Calculated properties

1. tetragonal La₄AlInO (I4mm, #107): r2SCAN meta-GGA cell volume per atom 29.8 Å³ per atom
2. orthorhombic Cu₃GeO₄(110) (Pmn2₁, #31), 8.3 Å thick: GGA-PBEsol theoretical energy gap 0.00 eV
3. hexagonal dilithium peroxide(112̄0) (P6̄m2, #187), 9.3 Å thick: HSE06 hybrid DFT theoretical energy gap 3.84 eV [measured: bulk LiO (P63/mmc): optical gap 3.0 eV (powder, 295 K, UV/Vis diffuse reflectance)]
4. Nb3Mo13 (Amm2): r2SCAN meta-GGA electronic DOS in a window of about ±0.4 eV centered on the Fermi energy 0.517 states/eV per atom
5. tetragonal Mg₂TeSe (P4/mmm, #123): r2SCAN+rVV10 median optical transition energy 5.511 eV, mixing enthalpy with respect to Fm3̄m MgSe and Fm3̄m MgTe 59.08 meV atom⁻¹
6. tetragonal Sc₆InGa (P4/mmm, #123), Si substituting for Ga, 1 of 4 replaced: HSE06 hybrid DFT (remark: doubtful: it includes the strain energy of another functional's geometry) substitutional energy -0.17 eV
7. orthorhombic YLuS₃(110) (Cmcm, #63), 3.6 Å thick: r2SCAN meta-GGA valence band maximum below the vacuum level 5.67 eV
8. hexagonal Co₂Al₅ (P6₃/mmc, #194), W substituting for Co (12-fold site), 1 of 8 replaced: HSE06 hybrid DFT (remark: doubtful: it includes the strain energy of another functional's geometry) substitutional energy 1.85 eV
9. monoclinic Ba₂MgAl₂As₄(010) (C2/m, #12), 4.0 Å thick: r2SCAN+rVV10 valence band maximum below the vacuum level 3.73 eV
10. Ni4Au2Sn7, (001) film, about 8 Å thick (on the ordered crystal's own axes): HSE06 hybrid DFT vacuum work function 4.79 eV
11. trigonal Nb₂W₂S₅Te₃ (P3m1, #156), neutral S-on-Te antisite defect (site 2 of 3), 36-atom cell, μ_i = μ_i(pure element): MS-PBEl (remark: doubtful: it includes the strain energy of another functional's geometry) energy of formation -1.18 eV
12. monoclinic MgSnGe₂O₆(001) (C2/c, #15), 8.0 Å thick: DFT-LDA EA 4.01 eV
13. rhombohedral ScIn₂CrO₆ (R3, #146): r2SCAN meta-GGA (remark: doubtful) reciprocal of the direction-averaged inverse hole effective mass 3.420 m_e
14. monoclinic HfTi₅C₃ (C2/m, #12), neutral missing Ti atom (site 3 of 4), 36-site supercell: HSE06 hybrid DFT electronic DOS in a window of about ±0.4 eV centered on the Fermi energy 0.449 states/eV per atom
15. trigonal Sc₃Ga₂Al₃N₈ (P3m1, #156), neutral missing Ga atom (site 1 of 2), 64-site supercell: r2SCAN meta-GGA theoretical gap between the highest occupied and lowest unoccupied levels 0.821 eV
16. HfZrV4 (F-43m), Mn substituting for Hf, 1 in 4: PBEsol+DMFT largest paramagnetic-state d-shell local moment at long times 1.827 μ_B, largest instantaneous d-shell moment m_inst 2.810 μ_B